* Ba₅Sr (P6₃/mmc): r²SCAN V/N 64.8 A^3/atom
* Sm₂Rh₂Pb (P4/mbm): r²SCAN V/N 22.2 A^3/atom
* MgPo (P6₃mc): r²SCAN V/N 36.9 A^3/atom
* Cs₃InSn₄ (Cmcm): r²SCAN V/N 49.2 A^3/atom
* Sc2CrTaN4 (P63/mmc): r²SCAN V/N 10.3 A^3/atom
* LiMnTe₂ (P3m1): r2SCAN+rVV10 V/N 29.7 A^3/atom
* Cs₂ThCl₆ (P-3m1): PBE V/N 36.6 A^3/atom; vs experiment: volume = 33.68 Å³/atom (diffraction)
* Sr2La2MoO8 (C2/m): r²SCAN V/N 15.5 A^3/atom
* Ta₃VO₆ (R-3): PBE V/N 13.0 A^3/atom
* BaZnAs (Immm): r²SCAN V/N 27.7 A^3/atom
* Cs3Cd2Cl7 (I4/mmm): PBE V/N 33.1 A^3/atom
* ZnSi₃C₂N₂ (P-4m2): r²SCAN V/N 10.3 A^3/atom
* AlOF (Pnma): PBE V/N 10.4 A^3/atom
* Ga₉Pb₂Bi₉ (R3m): r²SCAN V/N 33.0 A^3/atom
* NiTiN2 (R-3m): r2SCAN+rVV10 V/N 9.2 A^3/atom
* Cs₂NiCoO₄ (I-4): r2SCAN+U V/N 17.7 A^3/atom
* ZrI2Br (Amm2): HSEsol V/N 37.9 A^3/atom
* CsRhP (P4/nmm), treated as non-magnetic: r2SCAN+rVV10 V/N 31.3 A^3/atom
* CuAu(CN)₂ (P6/mmm): PBEsol V/N 15.9 A^3/atom
* orthorhombic LiGaS₂: r²SCAN V/N 20.1 A^3/atom; vs experiment: volume = 20.01 Å³/atom (diffraction)
* Na₃InS₃ (C2/c): r2SCAN+rVV10 V/N 24.6 A^3/atom; vs experiment: volume = 25.03 Å³/atom (diffraction)
* calcite-type AlBO₃ (R-3c): HSE06 V/N 7.9 A^3/atom; vs experiment: volume = 7.91 Å³/atom (diffraction)
* CsBa₂InPa₂O₉ (Amm2): r²SCAN V/N 16.7 A^3/atom
* Ti₅SiAs₂ (Amm2): r²SCAN V/N 15.6 A^3/atom
* TaFeAs (Pnma): PBE V/N 14.0 A^3/atom
* EuPdPb (Pnma): PBE V/N 25.3 A^3/atom
* KNaPt₄Si₂ (P4/mmm), treated as non-magnetic: r²SCAN V/N 20.1 A^3/atom
* NaMn3B2O9 (C2/m): r²SCAN V/N 9.8 A^3/atom
* LaFeO₄ (I4₁/amd): r²SCAN V/N 15.0 A^3/atom
* La3Co2O7 (Imm2): r2SCAN+U V/N 12.8 A^3/atom
* CuPaN₂ (R-3m): r2SCAN+rVV10 V/N 15.8 A^3/atom
* P₂I₇O₆Cl₅ (P1): r2SCAN+D4 V/N 30.2 A^3/atom